DFT results

According to DFT (PBEsol), neutral nickel on the silicon site (next to 4 Ni) in Ni3CoSi8 (space group Pmmm, orthorhombic) (supercell size: 24 atoms) has an average DOS within approximately ±0.4 eV of the Fermi level of 0.293 states/eV per atom. At the DFT (r2SCAN) level, the (100) face of InNi2Sb (space group Pmn21, orthorhombic) (5.8 Å thick film) shows a vacuum work function of 4.61 eV. At the optB88-vdW level, SnGeSi4O12 (space group C2) (remark: doubtful) shows a hole conductivity effective mass (directional harmonic mean) of 3.158 mₑ. According to DFT (PBE), AlGa5N6 (space group P31m) has a hole conductivity effective mass (directional harmonic mean) of 0.456 mₑ. According to PBE+D3(BJ), neutral aluminum on the copper site in CuAl (space group R-3m, rhombohedral) (supercell size: 32 atoms) has an average DOS within approximately ±0.4 eV of the Fermi level of 0.319 states/eV per atom. According to DFT (r2SCAN), the (11-20) face of CdBe3S3Se (space group R3m, rhombohedral) (5.4 Å thick film) has an ionization potential (IP) of 6.07 eV. At the DFT (PBE) level, the (11-20) face of GaHgScO4 (space group R3m, rhombohedral) (8.3 Å thick film) (remark: doubtful: it includes the strain energy of another functional's geometry) shows an E_surf of 0.79 J/m². At the DFT (PBE) level, the (010) face of ordered Ga0.75Al0.25N (space group C2/m, monoclinic) (6.0 Å thick film) shows a mean nearest-neighbor separation of 1.953 angstrom, a height difference between the highest and lowest nuclei in the film of 4.436 angstrom and a closest atom–atom distance of 1.900 angstrom. At the r2SCAN+rVV10 level, a 2D form of SnSiS2Te2 (space group Pm, monoclinic) (1 layer thick) shows a computed bandgap energy of 0.00 eV. At the DFT (PBEsol) level, the (10-10) face of 4H-SiC (8.0 Å thick hydrogen-passivated film) shows an electron affinity of 2.38 eV. According to DFT (PBE), the (010) face of Bi2Sb2Se3Te3 (space group Cm, monoclinic) (6.3 Å thick film) has an E_surf of 0.38 J/m². At the DFT (PBEsol) level, Ga3AsP2O12 (space group C2, monoclinic) shows a K_0 of 36 GPa. At the DFT (PBE) level, N substituting for O (next to 3 Ga) in GaAlO3 (space group Cm) (8.33% N) shows a computed widest DOS gap near the Fermi level E_F of 1.924 eV and a computed energy gap between occupied and unoccupied states of 1.137 eV. Measurements on GaAlO3 (alloy, R-3c) find a band gap of 6.45 eV (film, XPS energy-loss onset). At the SCAN level, the (100) face of ordered Ga0.6Al0.4As (space group Imm2, orthorhombic) (8.1 Å thick film) shows an ionization potential (IP) of 5.38 eV. At the MACE-MPA-0 (machine-learned potential) level, ordered PdGe0.5Si0.5 (space group Pmn21, orthorhombic) (remark: without LO-TO splitting) shows a highest optical phonon frequency at Γ of 308 cm⁻¹. At the DFT (PBEsol) level, the (100) face of CuAgZr4 (space group C2/m, monoclinic) (11.4 Å thick film) shows a mean nearest-neighbor separation of 2.825 angstrom, a height difference between the highest and lowest nuclei in the film of 9.252 angstrom and a closest atom–atom distance of 2.750 angstrom. According to DFT (PBE), the (001) surface of Pd3B (space group Pnma) (9.7 Å film) has an average DOS within approximately ±0.2 eV of the Fermi level of 0.386 states/eV per atom. At the DFT (PBE) level, nitrogen incorporated on the carbon sublattice in Ge7C (space group P-43m, cubic) (1 of 4 replaced) shows an average DOS within approximately ±0.4 eV of the Fermi level of 0.134 states/eV per atom. At the DFT (PBE) level, tantalum incorporated on the zirconium sublattice in ordered Hf0.75Zr0.25N (space group Pm-3m, cubic) (1 of 4 replaced) shows a substitution energy of 1.71 eV. At the DFT (PBEsol) level, the (010) face of monoclinic NbYO4 (10.9 Å thick film) shows a computed smallest valence-to-conduction band gap at the same k-point of 3.434 eV. In the lab, bulk NbYO4 (C2/c) shows an optical gap of 4.3 eV (luminescence excitation spectrum). According to DFT (PBEsol), a neutral copper interstitial in ordered Ge0.25Si0.75O2 (space group C2, monoclinic) (supercell size: 24 atoms) has a max. displacement of host atoms of 0.667 angstrom. According to DFT (PBEsol), a neutral vacant indium site in cubic InN (32-atom supercell, N-rich conditions) has a formation energy of 6.48 eV. At the DFT (PBE) level, the (11-20) surface of θ-TaN (space group P-6m2) (4.4 Å film) shows a mean nearest-neighbor separation of 2.120 angstrom, a height difference between the highest and lowest nuclei in the film of 2.788 angstrom and a closest atom–atom distance of 2.074 angstrom. At the DFT-LDA level, MgCaSr2F8 (space group I4/mmm, tetragonal) shows a hole conductivity effective mass (directional harmonic mean) of 2.056 mₑ and a largest normal-mode wavenumber at the simulation cell's Brillouin-zone center of 409.3 cm⁻¹.